MACE-MPA-0 (machine-learned potential) run on hcp Ir in P6_3/mmc, -3% biaxial strain parallel to (11-20) finished: average volume per atom = 14.0 Å³ per atom [lab value: unstrained Ir (Fm-3m): volume = 14.15 Å³/atom (diffraction)]
PBE run on HgMgSeTe in R3m finished: average volume per atom = 31.9 Å³ per atom
PET-OMat-S (machine-learned potential) run on KAlMo2O8 in P-3m1, +2.4% biaxial strain parallel to (0001) finished: average volume per atom = 17.1 Å³ per atom
GFN1-xTB (tight binding) run on Si2GeSn in P-4m2 finished: average volume per atom = 24.9 Å³ per atom
PET-OMat-S (machine-learned potential) run on Cu2CdSiTe4 in I-42m, external pressure of 4 GPa finished: average volume per atom = 26.7 Å³ per atom
PBE run on AgCuBr2 in P3m1, +1% biaxial strain parallel to (0001) finished: average volume per atom = 27.3 Å³ per atom
PET-MAD-S 1.6 (machine-learned potential) run on ReMoO6 in P2_1/m finished: average volume per atom = 13.4 Å³ per atom
PBE run on Na6MnSi3P in P6_3mc finished: average volume per atom = 24.4 Å³ per atom
LDA run on hexagonal HgO finished: average volume per atom = 14.3 Å³ per atom [lab value: HgO (Imm2): volume = 16.13 Å³/atom (diffraction)]
PBEsol run on Sn3SiC4 in P-43m, +1.5% biaxial strain in the (001) plane finished: average volume per atom = 14.6 Å³ per atom
AM05 run on tetragonal CsO2 in I4/mmm, +1% biaxial strain parallel to (001) finished: average volume per atom = 23.9 Å³ per atom [lab value: unstrained CsO2 (I4/mmm): volume = 24.55 Å³/atom (diffraction)]
LDA run on MgAl2CSi in P3m1, external pressure of 3 GPa finished: average volume per atom = 14.3 Å³ per atom
EAM (force field) run on PtCuAl2 in P2/m (remark: doubtful: it relaxed to a cell whose proportions differ from the given one's by over 8%) finished: average volume per atom = 14.3 Å³ per atom
PET-OMat-S (machine-learned potential) run on FeAsO4 in Cmcm finished: average volume per atom = 12.2 Å³ per atom [lab value: FeAsO4 (P21/c): volume = 12.36 Å³/atom (diffraction)]
PBE run on LaYO3 in P3m1, +1.2% uniaxial strain parallel to [1-100] finished: average volume per atom = 15.2 Å³ per atom
PBE run on Zr2HfTaGe4 in Pmmm, +0.5% biaxial strain parallel to (010) finished: average volume per atom = 18.7 Å³ per atom